Simulation summary

rev-vdW-DF2 gives AsFRe (space group P-6m2) (at 0.5 GPa) a density of states within about 0.2 eV of the Fermi level of 0.726 states/eV per atom.

r2SCAN meta-GGA gives Ba4O6Pd (space group R-3c) (+2.4% biaxial strain in the (10-10) plane) (remark: doubtful) an energy relative to the unstrained cell of 8.770 meV/atom.

MACE-MPA-0 (machine-learned potential) gives high-pressure hexagonal CLi2O3 a volume of 8.5 Å³ per atom. In the lab, CLi2O3 (C2/c) shows a volume of 9.74 Å³/atom (diffraction).

DFT (PBEsol) predicts that HfO6SnSr2 (space group P4/mcc) has a calculated band gap of 3.58 eV.